First-principles data

DFT-LDA predicts that InSc2AlN4 in P-4m2 (+1.5% biaxial strain in the (001) plane, other dimensions held) has a calculated Eg^dir of 1.901 eV.
PBE+D3 predicts that chalcopyrite silver aluminum telluride (+3% uniaxial strain parallel to [100]) has a calculated Eg^dir of 1.253 eV. In the lab, unstrained AgAlTe2 (I-42d) shows a band gap of 2.27 eV (300 K, room-temperature measurement quoted from Tell et al.).